First-principles data

Calculations on tetragonal ZrTi₂InC [P4/mmm] with HISS+SOC yield a cell volume per atom of 16.1 Å^3/atom.
Calculations on Mo2Si3C5 [R3m] with SOGGA yield a cell volume per atom of 11.1 Å^3/atom.
With AM05, we obtain for LaPdSi [P-6m2] a cell volume per atom of 21.7 Å^3/atom.
With HSE06 hybrid DFT, we obtain for LaPdGaN [P4/nmm] a cell volume per atom of 17.6 Å^3/atom.
Calculations on tetragonal ZrNbCN [P4/mmm] with r2SCAN meta-GGA yield a cell volume per atom of 11.7 Å^3/atom.
Calculations on cubic Ba₂SnMnO₆ [Fm-3m] with PET-OMat-S (machine-learned potential) (remark: not the ground state) yield a cell volume per atom of 13.6 Å^3/atom.
Calculations on SiS2 [P3221] with r2SCAN meta-GGA yield a cell volume per atom of 21.7 Å^3/atom. Measurements on SiS2 (I-42d) find a volume of 21.34 Å³/atom (diffraction).
With r²SCAN-L, we obtain for LiCo2Ge [Fm-3m] a cell volume per atom of 10.8 Å^3/atom. Experimentally, it has a volume of 11.41 Å³/atom (diffraction).